Experimentally, unstrained SiO2 (P42/mnm) has an optical gap of 8.75 eV (single crystal, 290 K, optical absorption threshold).
Task: estimate the HISS result for silicon(IV) oxide in C2 (-2.4% biaxial strain in the (010) plane, other dimensions held).
Answer: theoretical direct band gap 8.584 eV